Mo2S3Te [Imm2], +1.6% uniaxial strain along [100] / PBE+D3(BJ) / average volume per atom 19 Å³ per atom
AlB3N3P [Pmm2], pressure: 1.5 GPa / PBE+D3(BJ) / average volume per atom 11 Å³ per atom
SiSn [R-3m] / GFN1-xTB (tight binding) / average volume per atom 27 Å³ per atom
YCuS2 [Pnma] / PBE+D3(BJ) / average volume per atom 20 Å³ per atom [observed: volume 21.06 Å³/atom (diffraction)]
Nb2CN [P4/mmm] / PET-OMAD-S (machine-learned potential) / average volume per atom 11 Å³ per atom
NiPtF6 [R-3], -0.75% biaxial strain in the (0001) plane / PET-OMat-S (machine-learned potential) / average volume per atom 13 Å³ per atom [observed: unstrained NiPtF6 (R-3): volume 12.00 Å³/atom (diffraction)]
α-molybdenum diboride / vdW-DF-cx / average volume per atom 9 Å³ per atom [observed: volume 8.27 Å³/atom (diffraction)]
Al2Mo [I4/mmm] / r2SCAN / average volume per atom 15 Å³ per atom
TaLi2SbO6 [R3], pressure: 12 GPa / PBE / average volume per atom 10 Å³ per atom
spinel MgRh2O4 [Fd-3m] / PET-OMat-S (machine-learned potential) / average volume per atom 11 Å³ per atom [observed: volume 11.08 Å³/atom (diffraction)]
InGaO2 [R3m] / rev-vdW-DF2 / average volume per atom 16 Å³ per atom
GaAlAsBi [Pmm2], +1% uniaxial strain along [001] / PET-OMAD-S (machine-learned potential) / average volume per atom 27 Å³ per atom
In4PAs3 [Cmm2], +3.6% biaxial strain in the (100) plane / r2SCAN+D3(BJ)-ATM / average volume per atom 29 Å³ per atom
hexagonal close-packed titanium / MEAM (force field) / average volume per atom 17 Å³ per atom [observed: volume 17.66 Å³/atom (diffraction)]
WSSe [P-6m2] / vdW-DF-cx / average volume per atom 19 Å³ per atom
Ga8Se5S3 [P3m1] / PBE+D3(BJ) / average volume per atom 23 Å³ per atom